Computed values

Within PBE+D3(BJ), Sn4S7Se (Cm) (-3% biaxial strain in the (100) plane) is found to have a me* of 0.37 m_e.
Cd3MgS2Se2 (Cmm2) was studied in PBEsol+SOC, where its me* equals 0.12 m_e.
Within DFT (LDA), cubic SrTiO3 (Pm-3m) (pressurized to 4 GPa) is found to have a me* of 0.51 m_e. In experiments on SrTiO3 (Pm-3m), the electron mass is 1.8 mₑ (roughly, a density-of-states mass, at light doping, below 9 K, from the electronic specific heat, on Nb-doped single crystals).
Within PBE+D3(BJ), InGa5N6 (Cm) (uniaxial [100] strain of +2%) is found to have a me* of 0.13 m_e.
Within GFN1-xTB (tight binding), GeSi9 (R3m) (-1.5% biaxial strain in the (0001) plane) is found to have a me* of 0.35 m_e.
Within DFT-PBEsol, Sc2GeSb2Se7 (P-3m1) is found to have a me* of 0.27 m_e.
RbCdF3 (Pm-3m) ((110) plane strained biaxially by -2.25%, remaining dimensions unchanged) was studied in DFT-r2SCAN, where its me* equals 0.44 m_e.
Within DFT-PBEsol, GaAl2BN4 (P3m1) is found to have a me* of 0.32 m_e.
Within DFT-PBEsol, In2Al3As5 (R3m) (-1.5% biaxial strain in the (0001) plane) is found to have a me* of 0.06 m_e.
Within AM05, MgZnO2 (P3m1) (-3.6% biaxial strain in the (0001) plane, other dimensions held) is found to have a me* of 0.28 m_e.
Within DFT-PBE, CsNbWO6 (Imma) ((100) in-plane biaxial strain of +4.5%) is found to have a me* of 0.83 m_e.
Within DFT-PBEsol, GeSi3O8 (P2/m) ((001) in-plane biaxial strain of +1%) is found to have a me* of 0.42 m_e.
Within DFT-PBEsol, BaCa2S3 (P-3m1) is found to have a me* of 0.41 m_e.
Within DFT-PBEsol, Ga3AlPAs3 (Cm) is found to have a me* of 0.08 m_e.
Within DFT-r2SCAN, PbSc2B2O7 (R32) (remark: doubtful) is found to have a me* of 1.98 m_e.
La2ScAlO6 (P4/mmm) (pressurized to 2 GPa) was studied in DFT-r2SCAN, where its me* equals 0.60 m_e.